First-principles data

Q: What does PET-MAD-S 1.6 (machine-learned potential) give for Al2 S1 Si1 in I4̄2d (+1% uniaxial strain along [100])?
A: The atomic volume is 21.6 A^3/atom.

Q: What does PBEsol give for Sc₃AlN (scandium aluminum nitride) in Cmmm?
A: The θ_D from elastic constants is 595.9 K.

As measured, unstrained Co0.25Pt0.75 (Pm-3m) has a saturation moment per atom of 0.7 μB.
Q: What does HSE06 give for L12 CoPt₃ (+2.4% shear strain between [110] and [001])?
A: The magnetic moment per atom is 0.81 μB/atom.

Q: What does r²SCAN give for Ni₂Cu₂Al intermetallic in I4/mmm (+2% biaxial strain in the (001) plane)?
A: The strain perpendicular to the (001) plane is -3.196 %.

Q: What does HSE12 give for lutetium(III) selenide in R3̄c?
A: The calculated minimum direct band gap is 3.541 eV.

Task: estimate the PBEsol result for Ge2 Mg2 N1 P3 in C2.
Answer: CBM effective mass 0.22 m0

Measurements on CB4Cl6O (R3m) find a volume of 22.69 Å³/atom (292 K, diffraction).
Task: estimate the r²SCAN+D3(BJ) result for CB4Cl6O in R3m.
Answer: atomic volume 21.3 A^3/atom

Q: What does MACE-MPA-0 (machine-learned potential) give for TaRuCo in P63/mmc (-3% uniaxial strain along [0001]) (remark: without LO-TO splitting)?
A: The highest Γ-point phonon frequency is 242 cm-1.

Task: estimate the r²SCAN+rVV10 result for Cs₂NaInI₄ (cesium sodium indium iodide) in P2/m (remark: doubtful).
Answer: reciprocal of the direction-averaged inverse hole effective mass 0.954 m0

Q: What does HSE06 give for BaFe₂C₂ (barium iron carbide) in I4/mmm (remark: without LO-TO splitting)?
A: The highest Γ-point phonon frequency is 608 cm-1.

Q: What does LDA give for As1 Ga1 In1 Sb1 in Pmm2?
A: The ΔH_f is -0.15 eV atom⁻¹.

Q: What does LDA give for Mn3Pb in P63/mmc (remark: doubtful: it includes the strain energy of another functional's geometry)?
A: The ΔH_f is 0.91 eV atom⁻¹.

Task: estimate the PET-OMAD-S (machine-learned potential) result for chalcopyrite zinc silicon nitride (+0.5% biaxial strain in the (001) plane).
Answer: strain-induced change in total energy 0.420 meV per atom and average in-plane stress (σ_xx + σ_yy)/2 (tensile > 0) 1.315 GPa

Q: What does r²SCAN give for Al3 As2 Sb1 in I4̄m2 (-4.5% biaxial strain in the (001) plane, other dimensions held)?
A: The mean NN distance is 2.433 Å, the shortest center-to-vertex distance in the Al coordination polyhedron is 2.409 Å and the longest Al–X distance (X = first-shell neighbor) is 2.555 Å.

Q: What does PBEsol give for As3 Ga1 In3 Sb1 in R3m (remark: without LO-TO splitting)?
A: The highest Γ-point phonon frequency is 245 cm-1.

Task: estimate the AM05 result for Sc2ZnAl3 in R-3m (-0.75% biaxial strain in the (0001) plane).
Answer: mean density of states in a window of roughly ±0.2 eV centred on E_F 0.715 states/eV per atom, strain-induced change in total energy 1.457 meV per atom and average in-plane stress (σ_xx + σ_yy)/2 (tensile > 0) -1.718 GPa